Calculated properties

| Compound | Symmetry | System | Method | Remark | Result | experimental value |
|---|---|---|---|---|---|---|
| half-Heusler LiZnAs | No. 216 | (110) surface plane, 4.2 Å thick film | HISS+SOC | - | calculated smallest direct gap 2.359 eV | bulk LiZnAs (F-43m): band gap 1.51 eV (300 K, optical absorption edge) |
| Hf2Sn2S7Se | Pm | - | HSE06+D3(BJ) | - | calculated widest gap near the Fermi level 0.840 eV; calculated gap between filled and empty levels 0.840 eV | - |
| Mn2CuAs2O8 | No. 2 | neutral interstitial H, 26 atoms/cell | vdW-DF2 | - | net spin moment of the cell 19 μB; largest spin moment on one atom 4.413 μB | - |
| Fr2TlTaO4 | Imm2 | neutral Tl vacancy, 32-atom cell | r²SCAN+D3(BJ) | - | calculated widest gap near the Fermi level 2.829 eV; calculated gap between filled and empty levels 0.807 eV | - |
| MgRhCuSn | No. 216 | (110) surface plane, 4.4 Å thick film | DFT (r2SCAN) | doubtful | density of states within about 0.2 eV of the Fermi level 0.555 states/eV per atom | - |
| Mg6Ag5Sn | No. 12 | neutral Ag-site vacancy (site 3 of 3), 24 atoms/cell | DFT (LDA) | - | density of states within about 0.4 eV of the Fermi level 0.294 states/eV per atom | - |
| WVO4 | No. 60 | (010) surface plane, 5.5 Å thick film | DFT-PBEsol | not the ground state | density of states within about 0.2 eV of the Fermi level 0.372 states/eV per atom; spin polarisation near the Fermi level 95.19 %; largest spin moment on one atom 1.946 μB | - |
| Pt2Cu | No. 139 | (001) surface plane, 5.6 Å thick film | HSE12 | - | calculated band gap 0.00 eV | - |
| In3Ga3P2As4 | No. 6 | - | DFT-PBEsol | - | bulk modulus 66 GPa | - |
| CaV2O6 | C2/m | - | r²SCANh | - | calculated widest gap near the Fermi level 4.119 eV; calculated gap between filled and empty levels 4.119 eV | - |
| Hf3Ti2S4Se6 | - | vanadium at the Ti position (next to 1 S and 5 Se) in a sheet, site fraction 1/4 | DFT (r2SCAN) | doubtful: the moment doesn't fit the electron count, so bands are partly filled on this k-mesh | net spin moment of the cell 1.333 μB; largest spin moment on one atom 1.361 μB | - |
| Ir2S3 | No. 60 | Pb at the Ir position, site fraction 1/16 | MS0 | doubtful: it includes the strain energy of another functional's geometry | substitution energy 2.42 eV | - |
| SrAu2Al2 | I4/mmm | (100) surface, 4.3 Å film | DFT-PBEsol | - | work function 3.65 eV | - |
| BaLaSb | No. 139 | Bi at the Sb position, site fraction 1/10 | DFT-PBEsol | - | substitution energy 0.34 eV | - |
| 1T-NbS2 | - | Pd at the Nb position, site fraction 1/9 | r²SCAN+D3(BJ) | - | substitution energy 3.38 eV | - |
| CoPd2 | No. 71 | (001) surface plane, 12.1 Å thick film | DFT-PBEsol | - | surface energy 2.07 J/m2 | - |
| Pb2CdO2I2 | - | 2D form | DFT-PBEsol | - | electron affinity 3.12 eV | - |
| Bi2Sb4STe8 | No. 8 | 2D form, 1-layer slab | rVV10 | - | electron affinity 4.64 eV | - |
| In3GaPAs3 | No. 8 | - | hybrid DFT (HSE06) | - | volume 26.3 Å³/atom | - |
| Li2O | No. 225 | (110) surface plane, 4.9 Å thick film | PBEsol+D3(BJ) | - | ionization energy 4.81 eV | - |
| Y5S7 | No. 12 | - | DFT (r2SCAN) | - | density of states within about 0.4 eV of the Fermi level 0.159 states/eV per atom | - |
| BaTa2Se6 | C2/m | - | PET-MAD-S 1.6 (machine-learned potential) | - | elastic Debye temperature 161.6 K | - |
| ScZrGa4 | No. 44 | - | HSE12 | - | density of states within about 0.2 eV of the Fermi level 0.275 states/eV per atom | - |
| Zr2MnPt9 | No. 123 | neutral interstitial N, 24 atoms/cell | hybrid DFT (HSE06) | doubtful: the result may have an error that comes from the set-up or the analysis | largest spin moment on one atom 3.997 μB | - |
| Sn4S7O | R3m | - | MN15 | doubtful: it includes the strain energy of another functional's geometry | energy of mixing from SnS2 and SnO2 in the Fd-3m structure 29.04 meV/atom | - |
| ZrSn4S10 | - | P at the S position (site 2 of 5) in a sheet, site fraction 1/20 | DFT (r2SCAN) | doubtful | ionization energy 6.54 eV | - |
| Ti5Ni6Al | No. 71 | - | MACE-MPA-0 (machine-learned potential) | - | lowest optical phonon at the zone centre (negative if imaginary) 44.50 cm⁻¹ | - |
| MnAl5 | No. 189 | (10-10) surface plane, 4.0 Å thick film | hybrid DFT (HSE06) | - | calculated band gap 0.00 eV | - |
| Ni2Zn2Ge | No. 164 | (10-10) surface plane, 10.2 Å thick film | DFT-PBEsol | - | calculated band gap 0.00 eV | - |
| CdO | No. 160 | N at the O position (site 1 of 3), site fraction 1/12 | CAM-B3LYP | doubtful: the moment doesn't fit the electron count, so bands are partly filled on this k-mesh | calculated widest gap near the Fermi level 0.326 eV; calculated gap between filled and empty levels 0.000 eV; net spin moment of the cell 1.25 μB; largest spin moment on one atom 0.693 μB | undoped CdO (Fm-3m): optical gap 2.5 eV (direct) |
| Zr2TaGe2 | No. 127 | - | r²SCAN+SOC | doubtful: it includes the strain energy of another functional's geometry | energy of formation -0.79 eV/atom | - |
| Si6C | No. 160 | Al at the C position (site 1 of 2), site fraction 1/8 | DFT-PBEsol | - | density of states within about 0.4 eV of the Fermi level 0.149 states/eV per atom | - |